First-principles data

the study of adsorption in BEEF-vdW (on RPBE's structures) gives the (010) surface plane of CrB-type NdPt a BEEF-vdW error estimate for E_ads(O) of 0.35 eV.
rev-vdW-DF2 gives CdI (P-3m1) a magnetization M of 0.00 μB per atom.
r2SCAN, against HSE06's band edges predicts that Ta-site Zr in M'-YTaO4 (P2/c) has a donor level below the CBM of 4.73 eV, an acceptor ionisation energy (EA − EV) of 1.12 eV and an energy separation between the deepest defect level and the nearest band edge of 1.12 eV.
r²SCAN gives Ca3Ir (Pnma) an elongation of the Wulff polyhedron of 1.28, a flatness of the Wulff polyhedron of 1.11, a fraction of the Wulff shape covered by the predominant {hkl} family of 23 %, a weighted surface energy of the Wulff shape of 0.67 J m⁻², a formation energy of a 5 nm nanoparticle of -0.175 eV per atom and an ECS sphericity of 0.95.
r2SCAN+U predicts that LuWO4 (P2/c) has a shear modulus of 75 GPa and a Young's modulus of 198 GPa.
the study of doping limits (r2SCAN, against HSE06's band edges) gives Na2BeSiO4 (Pca2_1) a VBM-referenced Fermi energy at the hole-doping limit of 1.21 eV and an n-type dopability limit below the conduction-band minimum (CBM) of 1.22 eV.
r2SCAN+rVV10 predicts that the (150) surface plane of Sb5Se (Imm2) has a work function φ of 4.51 eV.
r2SCAN+rVV10 gives Re2Al (I4/mmm) a mass per unit volume of 15.68 g/cc, a decomposition energy ΔEd (compound minus competing phases) of -62 meV per atom, an E_coh per atom of 6.87 eV per atom and a D(EF) of 0.45 per eV per atom.
r²SCAN predicts that the (0001) surface of SrPdTeO6 (P312) has an ionization potential of 4.00 eV.
r2SCAN+rVV10 gives DySbTe3 (R3m) (remark: 4f levels left out) a calculated Eg of 0.93 eV.
r²SCAN gives NaRu2Ga2C (P4/mmm) an enthalpy of formation of -0.09 eV per atom.
r2SCANh gives La20Ag3AuS32 (I-4) a calculated Eg of 2.10 eV.
GGA-PBEsol gives ordered In0.5Al0.5O (R-3m) a bulk modulus B0 of 159 GPa.
r²SCAN predicts that the (0001) surface plane of Zr6O2N (P-31m) has a surface energy per unit area of 1.66 J m⁻².
r²SCAN predicts that TmBi2O4I (P4/mmm) has a mean atomic volume of 18.2 A^3/atom. In experiments on it, the volume is 18.01 Å³/atom (diffraction).
r²SCAN predicts that Ba2ZrO4 (Pbam) has an enthalpy of formation of -3.26 eV per atom.
r²SCAN gives the (201) surface plane of sigma-Nb2Pt a surface energy per unit area of 2.66 J m⁻².
r²SCAN gives the (001) surface of ZnGa2S4 (P-42m) a surface energy per unit area of 0.61 J m⁻².
r2SCAN+U predicts that ordered Sr0.0625Ca0.9375CuO2 (I4/mmm) has a bulk modulus B0 of 135 GPa.
the study of adsorption in HSE06+D4 (starting from r2SCAN+rVV10's structures) gives the (001) surface plane of SrSnO2 (Pmmn) a ΔE_ads(CO) at the HSE06-D4 level of -0.26 eV.
HSE predicts that LiMg14AlO16 (Pmmm) has a calculated Eg of 6.41 eV.
r²SCAN gives Ca7Cu16MoS16 (C2/m) an enthalpy of formation of -0.96 eV per atom.
r²SCAN gives BiNi7S16 (R-3) a mass per unit volume of 4.73 g/cc, a decomposition energy ΔEd (compound minus competing phases) of 89 meV per atom and an E_coh per atom of 3.75 eV per atom.
r2SCANh gives La12BiSb3O28 (C2/m) a calculated E_gap with SO coupling of 3.52 eV, a mass per unit volume of 6.72 g/cc and a decomposition energy ΔEd (compound minus competing phases) of 2 meV per atom.
r2SCAN+rVV10 predicts that the (001) surface plane of La4BiTe3 (I4/mmm) has a surface energy per unit area of 0.62 J m⁻².
r²SCAN gives NaTlO2 (R-3m) a splitting between the spin-up and spin-down conduction band minima of 0.00 eV, a CB to CB+1 separation ΔE at the CBM k-point of 4.84 eV, a smallest energy separation to the next band among states near the valence band maximum of 0.00 eV, an effective hole mass mh* along the direction of smallest mass of 2.11 mₑ, a hole effective mass in the heaviest direction of 8.67 mₑ and a splitting between the spin-up and spin-down valence band maxima of 0.00 eV.
r2SCAN+U gives Rb16Fe15TiF48 (I4/mmm) a mean atomic volume of 14.6 A^3/atom.
r²SCAN predicts that a neutral missing Li atom in Li7O2Cl3 (I4/mmm) has a net magnetic moment of the vacancy supercell relative to the pristine supercell of 1 μ_B.
derived from r2SCAN, and from the RPA on the lowest face (on RPBE's orbitals, with r2SCAN's relaxation) gives Ba2HfO4 (I4/mmm) a Griffith fracture toughness KIc from the RPA surface energy of 0.462 MPa √m.
vdW-DF3-opt2 predicts that Y3C2 (P-3m1) has a magnetization M of 0.00 μB per atom.
r²SCAN gives Y3Al3Cr2O12 (Ia-3d) a shear modulus of 99 GPa and a Young's modulus of 253 GPa.
r2SCAN+rVV10 gives SrRhSn4 (I4/mcm) an enthalpy of formation of -0.46 eV per atom.